Relaxed structures from a DFT study of interstitial Ar in MoO3 (Pnma)

They can include metastable forms and reference structures, such as a clean host or a free molecule. Learned potentials proposed many of the starting structures, and made any amorphous part.

A periodic cell (ArMo32O96, charge +2), relaxed in HSE06 with forces of up to 0.52 eV/Å left:
129
Lattice="0 7.3568 -7.8071 0 -7.3568 -7.8071 -13.7642 0 0" pbc="T T T"
Mo -5.393 0.915 -13.944
O -3.748 0.914 -13.782
O -1.285 -0.941 -13.742
O -12.527 0.91 -13.721
O -5.897 -0.928 -13.632
O -7.72 0.916 -13.567
O -9.792 -1.086 -13.374
Mo -8.148 -0.958 -13.244
Mo -1.475 -0.926 -12.022
Mo -1.475 2.75 -12.023
O -3.104 -0.91 -11.828
O -5.6 0.916 -11.751
O -0.907 0.912 -11.757
O -3.104 2.735 -11.832
O -5.58 -2.758 -11.749
O -0.951 -2.761 -11.705
O -12.872 -0.909 -11.744
O -10.745 0.913 -11.655
O -12.873 2.732 -11.742
O -10.755 -2.802 -11.551
O -7.927 -0.929 -11.545
Mo -12.374 0.912 -11.45
O -7.918 2.76 -11.543
Mo -12.388 -2.765 -11.397
Mo -5.383 -2.753 -10.045
Mo -5.387 0.915 -10.045
Mo -5.382 4.583 -10.044
O -3.739 -2.749 -9.862
O -3.743 0.913 -9.886
O -3.737 4.578 -9.859
O -1.309 -4.601 -9.787
O -1.249 -0.893 -9.827
O -1.253 2.715 -9.828
O -5.9 -4.596 -9.734
O -12.618 -2.763 -9.686
O -7.669 -2.753 -9.706
O -5.895 -0.919 -9.717
O -12.547 0.91 -9.702
O -7.701 0.915 -9.684
O -5.892 2.749 -9.714
O -12.623 4.589 -9.686
O -7.665 4.584 -9.704
O -9.808 -4.568 -9.597
O -9.847 -0.93 -9.609
O -9.845 2.763 -9.612
Mo -8.168 -4.586 -9.386
Mo -8.206 -0.924 -9.388
Mo -8.204 2.755 -9.388
Mo -1.557 -4.502 -8.091
Mo -1.509 -0.882 -8.121
Mo -1.512 2.705 -8.122
Mo -1.557 6.327 -8.092
O -3.142 -0.868 -7.964
O -3.145 2.692 -7.962
O -3.19 -4.56 -7.924
O -3.189 6.391 -7.922
O -5.612 -6.442 -7.839
O -0.97 -6.444 -7.766
O -13.014 -4.584 -7.794
O -5.582 -2.756 -7.845
O -1.001 -2.717 -7.806
O -12.841 -0.899 -7.819
O -5.586 0.914 -7.847
O -0.919 0.912 -7.798
O -12.842 2.724 -7.823
O -1.006 4.539 -7.807
O -5.583 4.589 -7.844
O -13.026 6.405 -7.79
O -7.993 -4.574 -7.674
O -10.754 -2.835 -7.671
O -8.029 -0.937 -7.679
Mo -12.313 0.915 -7.702
O -10.679 0.917 -7.733
O -8.03 2.767 -7.678
O -10.758 4.667 -7.673
O -7.991 6.407 -7.672
Mo -12.812 -6.443 -7.594
Mo -12.385 -2.756 -7.509
Mo -12.389 4.584 -7.508
Ar -10.102 -6.432 -7.282
Mo -5.383 -2.749 -6.141
Mo -5.381 0.915 -6.142
Mo -5.384 4.579 -6.14
O -3.738 -2.743 -5.954
O -3.738 0.915 -5.96
O -3.74 4.571 -5.953
O -1.281 -4.593 -5.936
O -1.274 -0.92 -5.924
O -12.561 0.914 -5.86
O -1.272 2.743 -5.924
O -5.895 -4.598 -5.827
O -12.601 -2.757 -5.804
O -7.644 -2.742 -5.782
O -5.897 -0.915 -5.824
O -7.7 0.915 -5.814
O -5.899 2.746 -5.826
O -12.603 4.576 -5.803
O -7.648 4.573 -5.782
O -9.856 -0.921 -5.683
O -9.857 2.747 -5.682
O -9.788 -4.434 -5.557
Mo -8.21 -0.915 -5.49
Mo -8.211 2.745 -5.49
Mo -8.144 -4.568 -5.433
Mo -1.487 -0.936 -4.215
Mo -1.486 2.76 -4.215
O -3.118 -0.919 -4.023
Mo -12.426 0.912 -4.017
O -3.116 2.747 -4.023
O -5.577 -2.77 -3.941
O -0.953 -2.772 -3.899
O -12.907 -0.935 -3.942
O -5.587 0.917 -3.942
O -0.932 0.912 -3.915
O -12.906 2.758 -3.937
O -8.009 -0.911 -3.787
O -10.81 0.91 -3.765
O -8.009 2.741 -3.787
O -10.756 -2.727 -3.74
Mo -12.389 -2.768 -3.59
Mo -5.395 0.916 -2.236
O -1.31 -0.932 -1.981
O -12.839 0.907 -2.029
O -3.754 0.916 -2.036
O -5.898 -0.93 -1.928
O -7.681 0.915 -1.875
O -9.805 -0.965 -1.789
Mo -8.165 -0.94 -1.577
O -11.674 0.899 -1.271

A periodic cell (ArMo32O96, charge +1, net moment 1 μB), relaxed in HSE06:
129
Lattice="0 7.3568 -7.8071 0 -7.3568 -7.8071 -13.7642 0 0" pbc="T T T"
Mo -5.491 0.933 -13.978
O -3.855 0.985 -13.802
O -5.985 -0.927 -13.669
O -1.012 -0.889 -13.718
O -7.791 0.912 -13.611
O -12.443 0.956 -13.576
O -9.95 -0.901 -13.514
Mo -8.317 -0.925 -13.317
O -2.972 -0.938 -11.966
Mo -1.325 -0.895 -12.03
Mo -1.321 2.791 -12.035
O -5.69 -2.769 -11.82
O -2.962 2.779 -11.835
O -0.815 -2.733 -11.696
O -12.784 -0.89 -11.675
O -5.608 0.929 -11.736
O -0.827 0.954 -11.72
O -12.806 2.793 -11.698
O -10.629 -2.743 -11.593
O -8.131 -0.951 -11.605
O -8.319 2.761 -11.625
O -10.638 0.922 -11.548
Mo -12.265 -2.732 -11.382
Mo -12.281 0.946 -11.382
Mo -5.49 -2.774 -10.109
Mo -5.31 0.849 -10.045
Mo -5.879 4.385 -9.994
Ar -3.427 5.055 -9.967
O -3.854 -2.703 -9.923
O -3.694 0.586 -9.939
O -6.549 2.604 -9.859
O -5.95 -4.629 -9.803
O -1.118 -4.585 -9.835
O -7.746 -2.794 -9.767
O -6.029 -0.901 -9.783
O -1.183 -0.886 -9.846
O -1.136 2.806 -9.827
O -7.815 4.553 -9.754
O -12.454 -2.746 -9.673
O -8.249 0.856 -9.717
O -12.498 0.96 -9.678
O -4.673 2.925 -9.729
O -12.468 4.641 -9.679
O -9.931 -4.567 -9.608
O -10.045 -1.163 -9.57
O -10.224 2.885 -9.636
Mo -8.293 -4.595 -9.436
Mo -8.414 -0.997 -9.43
Mo -8.601 2.641 -9.416
Mo -1.332 -4.559 -8.128
Mo -1.315 -0.893 -8.129
Mo -1.281 2.793 -8.11
Mo -1.254 6.509 -8.083
O -2.974 -4.57 -7.961
O -5.699 -6.448 -7.877
O -5.656 -2.78 -7.911
O -2.943 -0.924 -7.855
O -5.692 0.941 -7.939
O -2.916 2.804 -7.876
O -5.675 4.584 -7.913
O -0.77 -6.374 -7.783
O -12.764 -4.564 -7.787
O -0.807 -2.732 -7.835
O -12.776 -0.894 -7.823
O -0.795 0.947 -7.822
O -12.772 2.787 -7.782
O -0.781 4.639 -7.82
O -12.774 6.481 -7.793
O -2.883 6.52 -7.784
O -10.606 -6.432 -7.682
O -8.069 -4.609 -7.733
O -8.133 -0.986 -7.728
O -10.623 0.918 -7.703
O -8.322 2.767 -7.727
O -8.115 6.432 -7.732
O -10.623 -2.755 -7.607
O -10.624 4.649 -7.638
Mo -12.244 -6.395 -7.477
Mo -12.266 -2.733 -7.473
Mo -12.263 0.936 -7.488
Mo -12.267 4.632 -7.473
Mo -5.532 -2.766 -6.208
Mo -5.507 0.927 -6.208
Mo -5.489 4.601 -6.171
O -0.991 -0.885 -5.974
O -3.876 0.965 -6.027
O -3.856 4.582 -5.997
O -1.139 -4.546 -5.936
O -3.907 -2.77 -5.917
O -6.007 -0.921 -5.888
O -7.809 0.922 -5.869
O -6.02 2.759 -5.897
O -1.105 2.797 -5.917
O -9.978 -4.611 -5.821
O -6.034 -4.595 -5.836
O -7.786 -2.767 -5.81
O -12.512 -2.716 -5.771
O -12.438 0.936 -5.781
O -12.485 4.639 -5.771
O -7.805 4.595 -5.847
O -9.961 -0.901 -5.715
O -9.986 2.762 -5.653
Mo -8.357 -4.606 -5.532
Mo -8.325 -0.913 -5.538
Mo -8.344 2.762 -5.526
Mo -1.258 -0.851 -4.283
O -2.906 -0.74 -4.213
Mo -1.322 2.795 -4.212
O -5.685 0.879 -3.996
O -2.964 2.753 -4.031
O -5.738 -2.819 -3.857
O -0.845 -2.705 -3.905
O -12.78 -0.88 -3.876
O -0.758 0.965 -3.921
O -12.766 2.791 -3.896
O -10.645 -2.725 -3.8
O -8.114 -0.924 -3.828
O -8.088 2.74 -3.827
O -10.61 0.938 -3.748
Mo -12.28 -2.728 -3.58
Mo -12.252 0.959 -3.568
Mo -5.502 0.852 -2.285
O -3.867 0.799 -2.083
O -6.057 -1 -1.965
O -1.151 -0.84 -1.998
O -7.791 0.912 -1.948
O -12.459 0.964 -1.864
O -9.957 -0.924 -1.822
Mo -8.321 -0.882 -1.628

A periodic cell (ArMo32O96), relaxed in HSE06 with forces of up to 0.14 eV/Å left:
129
Lattice="0 7.3568 -7.8071 0 -7.3568 -7.8071 -13.7642 0 0" pbc="T T T"
Mo -5.397 0.961 -13.972
O -3.76 0.943 -13.757
O -1.273 -0.977 -13.747
O -9.834 -0.907 -13.623
O -5.904 -0.869 -13.638
O -7.696 0.974 -13.636
O -12.592 0.968 -13.55
Mo -8.21 -0.869 -13.338
Mo -1.768 2.662 -12.084
Mo -1.555 -0.985 -12.044
O -3.179 -1.232 -11.899
O -5.583 -2.722 -11.79
O -1.547 0.855 -11.777
O -5.631 0.98 -11.785
O -3.382 2.964 -11.793
O -0.874 -2.787 -11.707
O -12.959 -0.866 -11.696
O -10.784 -2.67 -11.576
O -8.081 -0.865 -11.619
O -10.592 0.613 -11.561
O -13.592 2.508 -11.584
O -8.055 2.832 -11.629
O -11.489 2.917 -11.629
Mo -12.422 -2.741 -11.366
Mo -12.206 0.925 -11.429
Mo -5.398 -2.709 -10.08
Mo -5.408 0.969 -10.08
Mo -5.407 4.654 -10.074
O -3.765 -2.722 -9.86
O -1.273 -0.936 -9.865
O -3.768 0.926 -9.916
O -1.217 -4.611 -9.833
O -5.894 -4.544 -9.765
O -7.71 -2.71 -9.773
O -5.917 -0.866 -9.787
O -5.924 2.818 -9.77
O -1.531 2.776 -9.813
O -12.667 4.501 -9.816
O -7.739 4.681 -9.751
O -3.779 4.675 -9.835
O -12.488 0.931 -9.73
O -7.724 0.979 -9.744
O -9.858 -4.575 -9.629
O -12.59 -2.74 -9.648
O -9.856 2.8 -9.569
O -9.868 -0.916 -9.503
Mo -8.218 -4.536 -9.446
Mo -8.222 -0.869 -9.441
Mo -8.217 2.819 -9.424
Mo -1.453 -0.91 -8.153
Mo -1.494 -4.586 -8.138
Mo -1.516 2.763 -8.114
Mo -1.462 6.455 -8.122
O -3.141 -4.583 -8.038
O -3.088 -0.886 -7.951
O -5.571 -6.39 -7.874
O -5.629 -2.702 -7.885
O -0.93 0.918 -7.861
O -5.561 0.981 -7.887
O -5.651 4.664 -7.883
O -3.102 6.481 -7.946
O -0.953 -6.42 -7.795
O -12.927 -4.579 -7.775
O -0.947 -2.752 -7.824
O -12.888 -0.922 -7.786
O -7.904 -0.867 -7.753
O -3.135 2.748 -7.79
O -12.944 2.765 -7.835
O -10.808 4.61 -7.766
O -0.938 4.599 -7.844
O -12.913 6.452 -7.782
O -8 -4.533 -7.741
O -10.761 -2.756 -7.663
O -10.753 0.997 -7.664
O -7.994 2.839 -7.718
O -7.863 6.498 -7.676
O -10.773 -6.368 -7.641
Mo -12.408 -6.415 -7.473
Mo -12.396 -2.748 -7.486
Mo -12.392 0.947 -7.496
Mo -12.437 4.601 -7.492
Mo -5.397 -2.706 -6.182
Mo -5.364 0.983 -6.177
Mo -5.391 4.646 -6.182
O -3.75 4.621 -6.064
O -1.509 -4.581 -5.974
O -3.756 -2.687 -6.035
O -1.222 -0.923 -5.951
O -3.73 0.921 -5.961
O -5.908 -4.545 -5.865
O -5.902 -0.854 -5.87
O -9.763 -0.79 -5.882
O -7.648 1.01 -5.884
O -1.189 2.748 -5.927
O -5.879 2.816 -5.863
O -9.819 -4.526 -5.792
O -7.68 -2.694 -5.832
O -12.6 0.93 -5.794
O -12.566 4.587 -5.79
O -7.699 4.648 -5.82
O -12.571 -2.808 -5.739
O -9.858 2.803 -5.712
Mo -8.138 -0.82 -5.576
Mo -8.19 -4.536 -5.54
Mo -8.219 2.82 -5.535
Mo -1.386 -0.924 -4.241
Mo -1.396 2.755 -4.223
O -5.594 -2.678 -3.977
O -3.025 -0.951 -4.021
O -5.589 0.982 -3.987
O -3.039 2.796 -4.04
O -0.938 -2.831 -3.94
O -12.945 -0.978 -3.874
O -8.022 -0.795 -3.855
O -0.911 0.906 -3.912
O -12.868 2.749 -3.854
O -10.78 0.817 -3.775
O -8.012 2.791 -3.825
Mo -12.717 -3.172 -3.679
Ar -10.316 -2.168 -3.68
Mo -12.419 0.823 -3.561
Mo -5.377 0.981 -2.282
O -3.737 0.947 -2.108
O -5.91 -0.853 -1.967
O -1.244 -0.922 -2.017
O -7.647 0.993 -1.926
O -12.592 0.9 -1.843
Mo -8.144 -0.822 -1.559
O -9.788 -0.69 -1.605

A periodic cell (ArMo32O96, charge -1, net moment 1 μB), relaxed in HSE06 with forces of up to 0.20 eV/Å left:
129
Lattice="0 7.3568 -7.8071 0 -7.3568 -7.8071 -13.7642 0 0" pbc="T T T"
Mo -5.398 0.962 -13.97
O -3.762 0.939 -13.756
O -1.283 -0.99 -13.74
O -9.833 -0.92 -13.626
O -5.905 -0.869 -13.636
O -7.697 0.973 -13.644
O -12.588 0.881 -13.515
Mo -8.211 -0.87 -13.34
Mo -1.754 2.67 -12.082
Mo -1.553 -0.987 -12.038
O -3.179 -1.238 -11.882
O -5.581 -2.721 -11.789
O -1.558 0.849 -11.779
O -5.634 0.981 -11.783
O -3.373 2.964 -11.776
O -0.876 -2.789 -11.695
O -12.977 -0.893 -11.671
O -10.788 -2.68 -11.597
O -8.077 -0.865 -11.621
O -10.578 0.583 -11.565
O -13.591 2.47 -11.611
O -8.044 2.826 -11.626
O -11.467 2.857 -11.638
Mo -12.425 -2.731 -11.37
Mo -12.192 0.922 -11.442
Mo -5.398 -2.709 -10.077
Mo -5.404 0.97 -10.078
Mo -5.406 4.656 -10.071
O -3.768 -2.723 -9.851
O -1.27 -0.936 -9.858
O -3.766 0.922 -9.919
O -12.658 4.534 -9.907
O -1.204 -4.611 -9.822
O -5.897 -4.543 -9.762
O -7.712 -2.71 -9.78
O -5.915 -0.866 -9.784
O -5.92 2.818 -9.767
O -1.536 2.771 -9.819
O -7.743 4.683 -9.757
O -3.78 4.682 -9.831
O -12.491 0.914 -9.74
O -7.726 0.978 -9.745
O -9.86 -4.57 -9.626
O -12.551 -2.741 -9.625
O -9.854 2.797 -9.572
O -9.868 -0.926 -9.505
Mo -8.221 -4.534 -9.445
Mo -8.224 -0.87 -9.441
Mo -8.218 2.818 -9.427
Mo -1.48 -4.584 -8.129
Mo -1.429 -0.909 -8.144
Mo -1.515 2.766 -8.122
Mo -1.462 6.455 -8.126
O -3.132 -4.582 -8.036
O -5.573 -6.388 -7.873
O -5.635 -2.701 -7.882
O -3.069 -0.885 -7.933
O -0.948 0.932 -7.859
O -5.555 0.981 -7.887
O -12.974 2.776 -7.872
O -0.954 4.601 -7.853
O -5.651 4.666 -7.882
O -3.107 6.48 -7.938
O -0.97 -6.429 -7.789
O -0.946 -2.754 -7.825
O -7.903 -0.871 -7.755
O -3.139 2.752 -7.789
O -10.813 4.615 -7.809
O -12.948 6.443 -7.792
O -12.953 -4.634 -7.674
O -7.998 -4.527 -7.741
O -12.921 -0.862 -7.734
O -10.754 0.991 -7.678
O -7.99 2.842 -7.721
O -7.869 6.495 -7.68
O -10.774 -6.36 -7.617
O -10.696 -2.763 -7.623
Mo -12.334 -2.745 -7.57
Mo -12.414 -6.41 -7.457
Mo -12.397 0.948 -7.496
Mo -12.447 4.601 -7.539
Mo -5.398 -2.704 -6.178
Mo -5.36 0.986 -6.175
Mo -5.387 4.648 -6.179
O -3.748 4.628 -6.062
O -1.535 -4.595 -5.975
O -3.758 -2.684 -6.035
O -3.729 0.923 -5.952
O -5.905 -4.544 -5.862
O -5.902 -0.852 -5.869
O -1.23 -0.912 -5.949
O -9.756 -0.761 -5.878
O -7.644 1.016 -5.893
O -5.873 2.818 -5.861
O -1.203 2.762 -5.926
O -9.814 -4.544 -5.783
O -7.688 -2.691 -5.828
O -12.588 1.006 -5.788
O -12.565 4.577 -5.827
O -7.698 4.648 -5.823
O -12.578 -2.832 -5.663
O -9.858 2.808 -5.721
Mo -8.135 -0.812 -5.573
Mo -8.188 -4.537 -5.538
Mo -8.222 2.822 -5.538
Mo -1.37 -0.932 -4.241
Mo -1.397 2.753 -4.222
O -0.955 -2.834 -3.96
O -5.593 -2.676 -3.976
O -3.013 -0.948 -4.005
O -5.595 0.984 -3.986
O -3.042 2.799 -4.022
O -12.965 -0.907 -3.874
O -8.016 -0.784 -3.853
O -0.927 0.921 -3.909
Mo -12.699 -3.211 -3.796
O -10.776 0.841 -3.773
O -12.896 2.764 -3.833
O -8.015 2.789 -3.828
Ar -10.306 -2.178 -3.7
Mo -12.42 0.845 -3.553
Mo -5.379 0.981 -2.28
O -3.742 0.948 -2.109
O -5.911 -0.851 -1.965
O -1.254 -0.918 -2.018
O -7.655 0.995 -1.924
O -12.579 0.916 -1.825
Mo -8.151 -0.822 -1.563
O -9.792 -0.69 -1.613

A periodic cell (ArMo32O96, charge -2), relaxed in HSE06 with forces of up to 0.17 eV/Å left:
129
Lattice="0 7.3568 -7.8071 0 -7.3568 -7.8071 -13.7642 0 0" pbc="T T T"
Mo -5.399 0.965 -13.966
O -1.277 -0.986 -13.733
O -3.762 0.941 -13.741
O -9.837 -0.915 -13.627
O -5.895 -0.865 -13.64
O -7.676 0.977 -13.615
O -12.575 0.932 -13.534
Mo -8.212 -0.867 -13.364
Mo -1.756 2.666 -12.079
Mo -1.538 -0.985 -12.029
O -3.164 -1.233 -11.869
O -5.569 -2.718 -11.784
O -1.545 0.855 -11.775
O -5.622 0.984 -11.779
O -3.373 2.967 -11.773
O -0.888 -2.798 -11.695
O -10.781 -2.672 -11.581
O -12.993 -0.885 -11.646
O -8.079 -0.86 -11.619
O -10.595 0.608 -11.584
O -13.596 2.514 -11.591
O -8.06 2.833 -11.635
O -11.483 2.914 -11.623
Mo -12.208 0.938 -11.476
Mo -12.421 -2.733 -11.388
Mo -5.397 -2.708 -10.072
Mo -5.406 0.972 -10.073
Mo -5.407 4.657 -10.068
O -1.282 -0.938 -9.851
O -3.766 0.929 -9.903
O -1.22 -4.623 -9.823
O -5.878 -4.544 -9.766
O -7.684 -2.711 -9.751
O -3.766 -2.724 -9.837
O -5.9 -0.863 -9.788
O -5.908 2.822 -9.769
O -1.534 2.771 -9.811
O -12.663 4.505 -9.842
O -3.78 4.68 -9.816
O -12.5 0.931 -9.732
O -7.701 0.987 -9.72
O -7.714 4.684 -9.738
O -9.864 -4.562 -9.638
O -12.573 -2.756 -9.626
O -9.861 2.812 -9.577
Mo -8.223 -4.533 -9.478
O -9.872 -0.922 -9.517
Mo -8.227 -0.867 -9.478
Mo -8.222 2.822 -9.454
Mo -1.489 -4.592 -8.128
Mo -1.449 -0.913 -8.138
Mo -1.512 2.76 -8.113
Mo -1.459 6.451 -8.115
O -3.14 -4.595 -8.026
O -5.564 -6.387 -7.869
O -5.624 -2.7 -7.879
O -3.089 -0.883 -7.932
O -0.956 0.921 -7.858
O -5.549 0.985 -7.882
O -5.643 4.669 -7.876
O -3.103 6.482 -7.927
O -0.971 -6.429 -7.789
O -0.975 -2.758 -7.827
O -7.906 -0.863 -7.763
O -3.135 2.749 -7.779
O -12.978 2.773 -7.822
O -10.807 4.611 -7.77
O -0.963 4.596 -7.841
O -12.948 6.433 -7.759
O -12.958 -4.603 -7.713
O -8.004 -4.535 -7.749
O -12.923 -0.911 -7.743
O -10.742 0.999 -7.692
O -8 2.847 -7.722
O -7.887 6.499 -7.687
O -10.758 -6.361 -7.641
Mo -12.382 -2.755 -7.554
O -10.74 -2.755 -7.64
Mo -12.386 0.942 -7.553
Mo -12.399 -6.412 -7.505
Mo -12.442 4.601 -7.516
Mo -5.397 -2.703 -6.176
Mo -5.36 0.987 -6.171
Mo -5.388 4.65 -6.174
O -1.525 -4.587 -5.971
O -3.755 -2.687 -6.024
O -3.747 4.631 -6.048
O -5.893 -4.542 -5.865
O -5.886 -0.851 -5.873
O -1.241 -0.925 -5.947
O -9.765 -0.762 -5.905
O -3.727 0.923 -5.944
O -7.621 1.017 -5.867
O -1.205 2.748 -5.918
O -5.857 2.82 -5.862
O -9.827 -4.529 -5.8
O -7.666 -2.692 -5.816
O -12.588 0.942 -5.817
O -12.57 4.577 -5.79
O -7.675 4.651 -5.793
O -12.595 -2.855 -5.733
O -9.864 2.81 -5.723
Mo -8.197 -4.534 -5.571
Mo -8.14 -0.814 -5.616
Mo -8.224 2.825 -5.567
Mo -1.383 -0.931 -4.237
Mo -1.396 2.749 -4.215
O -5.582 -2.674 -3.974
O -3.025 -0.952 -4.002
O -5.58 0.984 -3.982
O -3.042 2.792 -4.019
O -0.958 -2.828 -3.942
O -12.968 -0.969 -3.875
O -8.024 -0.789 -3.872
O -0.927 0.904 -3.912
O -10.772 0.826 -3.791
O -12.892 2.741 -3.822
O -8.019 2.793 -3.832
Mo -12.708 -3.162 -3.741
Ar -10.309 -2.164 -3.729
Mo -12.415 0.834 -3.596
Mo -5.376 0.981 -2.276
O -3.736 0.941 -2.094
O -5.901 -0.85 -1.966
O -1.254 -0.921 -2.01
O -7.632 0.994 -1.908
O -12.579 0.886 -1.85
Mo -8.155 -0.82 -1.593
O -9.799 -0.698 -1.634

A periodic cell (ArMo32O96, charge -2), relaxed in HSE06 with forces of up to 0.14 eV/Å left:
129
Lattice="0 7.3568 -7.8071 0 -7.3568 -7.8071 -13.7642 0 0" pbc="T T T"
Mo -5.401 0.961 -13.963
O -1.288 -0.985 -13.738
O -3.763 0.942 -13.737
O -9.845 -0.922 -13.614
O -5.894 -0.871 -13.638
O -7.665 0.978 -13.595
O -12.588 0.883 -13.526
Mo -8.217 -0.874 -13.37
Mo -1.762 2.674 -12.078
Mo -1.559 -0.979 -12.035
O -3.183 -1.231 -11.876
O -5.567 -2.724 -11.78
O -1.564 0.854 -11.771
O -5.621 0.981 -11.773
O -3.377 2.969 -11.77
O -0.887 -2.781 -11.69
O -12.982 -0.891 -11.683
O -10.801 -2.679 -11.604
O -8.076 -0.864 -11.601
O -13.595 2.471 -11.612
O -11.465 2.829 -11.641
O -8.055 2.838 -11.634
O -10.577 0.562 -11.546
Mo -12.434 -2.729 -11.37
Mo -12.185 0.922 -11.434
Mo -5.398 -2.711 -10.068
Mo -5.407 0.967 -10.068
Mo -5.411 4.655 -10.068
O -1.266 -0.929 -9.853
O -3.765 0.926 -9.898
O -12.648 4.536 -9.921
O -5.873 -4.551 -9.764
O -1.205 -4.605 -9.82
O -3.765 -2.72 -9.834
O -5.896 -0.868 -9.785
O -5.903 2.82 -9.765
O -1.534 2.773 -9.819
O -3.782 4.683 -9.814
O -7.68 -2.728 -9.737
O -12.5 0.909 -9.74
O -7.695 0.993 -9.705
O -7.709 4.682 -9.735
O -9.873 -4.558 -9.632
O -12.557 -2.732 -9.626
O -9.859 2.791 -9.579
Mo -8.228 -4.539 -9.484
O -9.884 -0.942 -9.521
Mo -8.239 -0.875 -9.511
Mo -8.219 2.814 -9.452
Mo -1.48 -4.58 -8.125
Mo -1.43 -0.906 -8.138
Mo -1.518 2.77 -8.121
Mo -1.466 6.46 -8.123
O -3.13 -4.58 -8.033
O -5.563 -6.393 -7.865
O -5.62 -2.707 -7.879
O -3.068 -0.883 -7.928
O -0.951 0.937 -7.851
O -5.542 0.983 -7.88
O -12.976 2.781 -7.88
O -0.957 4.605 -7.855
O -5.649 4.666 -7.872
O -3.109 6.483 -7.935
O -0.975 -6.426 -7.784
O -8.006 -4.555 -7.75
O -0.948 -2.749 -7.819
O -7.913 -0.865 -7.776
O -3.141 2.758 -7.79
O -10.816 4.619 -7.811
O -12.95 6.447 -7.805
O -12.952 -4.631 -7.684
O -12.921 -0.855 -7.727
O -10.767 0.999 -7.677
O -8.005 2.856 -7.716
O -7.905 6.494 -7.68
O -10.775 -6.377 -7.63
O -10.696 -2.761 -7.62
Mo -12.33 -2.742 -7.571
Mo -12.414 -6.412 -7.459
Mo -12.407 0.954 -7.486
Mo -12.449 4.606 -7.546
Mo -5.399 -2.704 -6.176
Mo -5.362 0.983 -6.169
Mo -5.391 4.646 -6.171
O -3.748 4.629 -6.051
O -1.534 -4.589 -5.971
O -3.756 -2.684 -6.021
O -5.888 -4.545 -5.863
O -5.883 -0.855 -5.876
O -1.228 -0.909 -5.943
O -9.781 -0.758 -5.907
O -3.727 0.924 -5.938
O -7.619 1.016 -5.872
O -5.855 2.815 -5.858
O -1.209 2.77 -5.925
O -9.825 -4.559 -5.798
O -7.669 -2.7 -5.829
O -12.596 1.019 -5.779
O -12.573 4.582 -5.836
O -7.673 4.64 -5.765
O -12.581 -2.834 -5.65
O -9.872 2.813 -5.725
Mo -8.193 -4.542 -5.573
Mo -8.15 -0.817 -5.646
Mo -8.23 2.821 -5.568
Mo -1.372 -0.93 -4.234
Mo -1.404 2.759 -4.22
O -0.953 -2.833 -3.955
O -5.583 -2.675 -3.972
O -3.013 -0.951 -4.002
O -5.581 0.976 -3.981
O -3.048 2.809 -4.018
O -12.97 -0.896 -3.876
O -8.022 -0.8 -3.9
O -0.939 0.928 -3.907
Mo -12.689 -3.223 -3.807
O -10.782 0.839 -3.771
O -12.903 2.778 -3.839
O -8.031 2.776 -3.826
Ar -10.305 -2.199 -3.739
Mo -12.424 0.847 -3.554
Mo -5.377 0.978 -2.276
O -3.736 0.943 -2.095
O -5.902 -0.854 -1.962
O -1.257 -0.913 -2.017
O -7.628 0.984 -1.906
O -12.594 0.928 -1.829
O -9.797 -0.701 -1.653
Mo -8.154 -0.825 -1.593
